DFT results

compound & space group & system & theory & remark & result & measured \\
\hline
cubic ordered PbSe$_{0.25}$S$_{0.75}$ & Pm$\bar{3}$m & - & rVV10+SOC & - & elastic Debye temperature 211.2 K & - \\
trigonal PdTeSe(11$\bar{2}$0) surface & P3m1 & 5.9 Å thin film & PBEsol & - & work function 4.99 eV & - \\
orthorhombic platinum digermanide & Pnnm & - & SevenNet-0 (machine-learned potential) & - & volume 18.4 Å³/atom & volume 17.39 Å³/atom (diffraction) \\
B20 manganese silicide(001) surface & - & 9.0 Å thin film & PBEsol & - & work function 4.36 eV & - \\
monoclinic BiSb$_3$Te$_6$ & Pm & atomically thin sheet, layer number N = 1 & HSE06 & - & calculated smallest direct gap 1.257 eV & bulk BiSb3Te6 (alloy, R-3m): band gap 0.17 eV (FTIR absorption edge) \\
Hf2P3I3 & Pm & - & PBE+D3(BJ) & - & calculated band gap 0.00 eV & - \\
monoclinic ordered ZnSe$_{0.25}$Te$_{0.375}$S$_{0.375}$ & Pm & - & PBE & - & volume 24.2 Å³/atom & - \\
SnSiO4 & P21 & (100) surface, 9.3 Å film & PBE & - & mean distance to the nearest neighbour 1.701 Å; distance between the film's outermost nuclei 7.108 Å; shortest distance between two atoms 1.612 Å & - \\
rhombohedral AgPd$_3$Zn$_4$ & R$\bar{3}$m & - & SevenNet-0 (machine-learned potential) & - & shear modulus (Hill average) 23.38 GPa; Young's modulus (Hill average) 65.70 GPa; elastic constant C11 135.0 GPa; elastic constant C12 93.50 GPa; elastic constant C13 98.90 GPa; elastic constant C33 210.0 GPa & - \\
tetragonal NiAg$_2$Al$_3$(110) surface & P4/mmm & 4.2 Å thin film & LDA & doubtful & density of states within about 0.2 eV of the Fermi level 0.298 states/eV per atom & - \\
rhombohedral NiPt(10$\bar{1}$0) surface & R$\bar{3}$m & 6.2 Å thin film & LDA & - & work function 5.61 eV & - \\
magnesium monoxide(001) surface & - & 12.7 Å thin film & MACE-MPA-0 (machine-learned potential) & - & surface energy 0.70 J/m2 & surface energy 1.2 J/m² ((001) face, extrapolated to 0 K, cleavage or contact angle) \\